First-principles data

Mg3MnSe2Te2 [#160] / PET-OMat-S+D3(BJ) (machine-learned potential) (remark: not the ground state) / shear modulus (Hill average): 11.15 GPa / Young's modulus (Hill average): 30.80 GPa / elastic constant C11: 60.52 GPa / elastic constant C12: 34.39 GPa / elastic constant C13: 32.41 GPa / elastic constant C33: 69.38 GPa
PtAuAg2 [R3m] / EAM (force field) / elastic constant C44: 28.66 GPa / Poisson's ratio (Hill average): 0.378 / longitudinal speed of sound in a polycrystal: 3.401 km/s / transverse speed of sound in a polycrystal: 1.507 km/s / elastic Debye temperature: 199.8 K
CuAu-I-type MnPt, -1.6% [001] uniaxial strain / LDA (VWN) / theoretical band gap: 0.00 eV; vs measured: unstrained MnPt (P4/mmm): band gap 0 eV (metallic, no gap)
Pd4Ti [#87] / EAM (force field) / volume: 15.5 Å³/atom
AlGaInP2Sb [#8] / HSE06 hybrid DFT (remark: doubtful: the gap is so narrow that the bands may be inverted) / mean electron mass: 0.11 m_e
AlO3Y [#11] / HSE06 hybrid DFT (remark: without LO-TO splitting) / top optical phonon: 777 cm-1
ordered Sn0.5Ge0.5 [#12] / MS0 (remark: doubtful: it includes the strain energy of another functional's geometry) / energy of formation: 0.14 eV/atom
NaS2Zr [#166] / HSE06 hybrid DFT / density of states within about 0.2 eV of the Fermi level: 0.313 states/eV per atom / mean Fermi velocity: 6.431 10⁵ m/s
ordered Ba2Sb0.5P0.5 [#63] / PET-MAD-S 1.6 (machine-learned potential) / bulk modulus: 29 GPa
ordered Cd0.25Zn0.75S0.75Te0.25 [#156] / DFT (PBEsol) / volume: 22.7 Å³/atom
GaIn2N6Sc3 [#156] / r2SCAN meta-GGA (remark: without LO-TO splitting) / top optical phonon: 682 cm-1
CuGaSeTe [#24], under biaxial strain of +2.4% in the (100) plane, other dimensions fixed / r²SCAN+rVV10+SOC / energy relative to the unstrained cell: 11.42 meV/atom / mean in-plane stress, positive in tension: 2.983 GPa
H3F2 [P1], at 6 GPa / DD-r²SCANH / theoretical smallest direct gap: 14.85 eV
LiCa4Al3N6 [Im-3m] / HSE06 hybrid DFT / lowest optical phonon at the zone centre (negative if imaginary): -142.2 cm⁻¹
Ni6Rh3Sc2Y [#12] / HSE06 hybrid DFT (remark: doubtful: it relaxed to a cell whose proportions differ from the given one's by over 8%) / volume: 14.4 Å³/atom
TaNbCo2Si2 [P-4m2], -0.75% biaxial strain in the (001) plane / DFT (PBEsol) / volume: 14.3 Å³/atom
β-Ag2CdI4 [#121] / DFT (PBEsol) / energy of formation: -0.53 eV/atom
VO (vanadium(II) oxide) [#166] / rev-vdW-DF2 / theoretical band gap: 0.00 eV
Al6Ba2InMg [#21] / r2SCAN meta-GGA / mean distance from In to its 4 nearest neighbours: 2.806 Å
Ga2Sc [#63] / r²SCAN+D3(BJ) / volume: 18.0 Å³/atom; vs measured: Ga2Sc (Imma): volume 18.06 Å³/atom (diffraction)
ordered Hg0.25Zn0.75S0.5Te0.5 [#156] / Stillinger-Weber (force field) / volume: 25.1 Å³/atom
delta-tungsten monocarbide, uniaxially strained by +2.4% along [0001], zero transverse strain / HSE06 hybrid DFT (remark: without LO-TO splitting) / top optical phonon: 620 cm-1
KRhS2 [#164] / DFT (PBEsol) / volume: 19.7 Å³/atom
MgS6Sr5 [#12] / r2SCAN meta-GGA / theoretical smallest direct gap: 3.455 eV